(101)-oriented Sr2PdIn2Sn4 surface [#139], 22.7 Å thin film by r2SCAN+D3(BJ)-ATM -> computed band gap E_g 0.00 eV
CrPS4 [#12], two-dimensional crystal, 1-layer-thick film by HSE06 hybrid DFT -> computed band gap E_g 2.23 eV [observed: bulk CrPS4 (C2/m): optical gap 1.4 eV (optical absorption edge)]
(100)-oriented MgLaGa2Al surface [#119], 6.5 Å thin film by v2-sregTM -> computed band gap E_g 0.00 eV
Cs4Mg2SnSi [#38] by B1WC -> computed band gap E_g 0.93 eV
(11-20)-oriented HgZnSSe surface [#160], 6.0 Å thin film by HSE06 hybrid DFT -> computed band gap E_g 2.30 eV
RhPdAs, (100) film, about 8 Å thick (on the ordered crystal's own axes), with Ir for the outermost Rh by HSE06 hybrid DFT -> computed band gap E_g 0.00 eV
MgInSnBi [P4mm], (110) surface, 7.3 Å film by HSE06 hybrid DFT -> computed band gap E_g 0.00 eV
Ca3W2N6, (101) film, about 8 Å thick (on the ordered crystal's own axes), with As for the outermost N by r2SCAN meta-GGA -> computed band gap E_g 0.90 eV
K2SiAs2 [#72] by HSE06 hybrid DFT -> computed band gap E_g 1.73 eV
(11-20)-oriented Pt2AuZn7 surface [#156], 6.4 Å thin film by HSE06 hybrid DFT -> computed band gap E_g 0.00 eV
(110)-oriented Y2NiZn surface [#123], 7.2 Å thin film by HSE06 hybrid DFT -> computed band gap E_g 0.00 eV
(010)-oriented Pb2HgS2I2 surface [#12], 11.1 Å thin film by HSE06 hybrid DFT -> computed band gap E_g 3.01 eV
Pb2RuBiO6 [P21/c], (001) surface, 8.3 Å film by HSE06 hybrid DFT (remark: not the ground state) -> computed band gap E_g 1.62 eV
(110)-oriented ZrMoO4 surface [#141], 8.8 Å thin film by HSE06 hybrid DFT -> computed band gap E_g 2.50 eV
CaPt3Ga2 [#191] by HSE06 hybrid DFT -> computed band gap E_g 0.00 eV
(001)-oriented YZr2N3 surface [#139], 7.0 Å thin film by r2SCAN meta-GGA -> computed band gap E_g 0.00 eV
(001)-oriented Li2O surface [#62], 5.8 Å thin film by r2SCAN meta-GGA -> computed band gap E_g 2.81 eV [observed: bulk Li2O (Fm-3m): band gap 8.0 eV (single crystal)]
Ta5VMo4 [P4/mmm], (101) surface, 9.4 Å film by DFT (PBEsol) -> computed band gap E_g 0.00 eV
WNiSi, (001) film, about 10 Å thick (on the ordered crystal's own axes), with Ti for the outermost W by DFT-LDA -> computed band gap E_g 0.00 eV
CaAu2Al [R-3m] by r2SCAN+D3(BJ)-ATM -> computed band gap E_g 0.00 eV
ScCuSe2 [P3m1], (11-20) surface, 3.9 Å film by HSE06 hybrid DFT -> computed band gap E_g 2.40 eV
Ga3BNAs3 [#8] by HSE06 hybrid DFT -> computed band gap E_g 0.00 eV
(100)-oriented SrCa4Ag2 surface [#11], 7.7 Å thin film by DFT (PBEsol) -> computed band gap E_g 0.00 eV
RhPt4 [I4/m], (110) surface, 8.7 Å film by r2SCAN meta-GGA -> computed band gap E_g 0.00 eV